At the MACE-MPA-0 (machine-learned potential) level, ordered Ge₀.₅Si₁.₅C₃ (Cm, #8) ((001) plane strained biaxially by -1%) (remark: doubtful: it relaxed to a cell whose proportions differ from the given one's by over 8%) shows an E_strain of 1.318 meV per atom and a direction-averaged in-plane stress σip (positive for tension) of -2.069 GPa.
According to DFT (LDA), Te₅Zn (Pmna, #53) (remark: doubtful) has a density of states within about 0.4 eV of the Fermi energy of 0.526 states/eV per atom.
At the LAK level, CHf₂N₃Ti₂ (R3m, #160) shows a density of states within about 0.2 eV of the Fermi energy of 0.351 states/eV per atom.
At the PBE+U level, Fe₃K₂O₄ (C2/c, #15) shows an atomic volume of 15 Å³/atom.
According to MACE-MPA-0 (machine-learned potential), Al₂O₆PbZr (R32, #155) (remark: without LO-TO splitting) has a highest optical phonon frequency at Γ of 739 cm⁻¹.
According to PET-MAD-S 1.6+D3(BJ) (machine-learned potential), S₃Sb₂ (Pnma, #62) has a ΔEf of -0.4 eV per atom. Measurements on S3Sb2 (Pnma) find a formation enthalpy of -0.2689 eV/atom (powder, 298 K, direct synthesis calorimetry).
At the DFT-PBE level, PbZnSSe (Pmm2) shows an atomic volume of 27 Å³/atom.
According to DFT-PBEsol, CuO₂Ti (R3̄m, #166) ((0001) plane strained biaxially by +1.5%) has a unit-cell parameter a of 2.957 angstrom, a cell parameter along the c axis of 17.73 angstrom, a D_calc of 5.320 g/cm^3, a mean nearest-neighbour distance of 1.899 angstrom, a distance from oxygen to the closest atom in its first coordination shell of 1.855 angstrom and a largest O–ligand distance in the first coordination shell of 2.031 angstrom.
According to SevenNet-l3i5 (machine-learned potential), CoZnOTe (R3m) (-0.5% biaxial strain in the (0001) plane) has an E_strain of 0.331 meV per atom and a direction-averaged in-plane stress σip (positive for tension) of -0.655 GPa.
At the PET-OMat-S (machine-learned potential) level, FeMn₂Ni₁₂Pd (Pmmm, #47) (remark: without LO-TO splitting) shows a highest optical phonon frequency at Γ of 281 cm⁻¹.
According to RPBE, F₂HfTe (P4/mmm, #123) has a bulk modulus B0 of 73 GPa.
According to MACE-MPA-0 (machine-learned potential), Co₈Cu₂TaTi (R3m, #160) (ε_[0001] = -3%, uniaxial) has an atomic volume of 12 Å³/atom.
According to DFT-PBEsol, Ag₅NiSn₂ (Pmmn, #59) ((100) plane strained biaxially by +1.6%) has a density of states within about 0.4 eV of the Fermi energy of 0.393 states/eV per atom, an E_strain of 3.218 meV per atom and a direction-averaged in-plane stress σip (positive for tension) of 1.935 GPa.
According to DFT-PBE, zinc-blende GaAs (F-43m) (+4.5% shear strain between [110] and [001]) has a lowest Γ-point phonon frequency excluding acoustic modes (imaginary reported as negative) of 244.8 cm⁻¹.
According to SCAN, AlCuTi₂ (Cmmm, #65) has a density of states within about 0.2 eV of the Fermi energy of 0.915 states/eV per atom and an average electron speed at the Fermi level of 3.202 10⁵ m/s.
At the DFT-r2SCAN level, ordered ZnSn₀.₅Ge₀.₅O₃ (C2/m, #12) (ε_[001] = +2%, uniaxial) shows an atomic volume of 12 Å³/atom.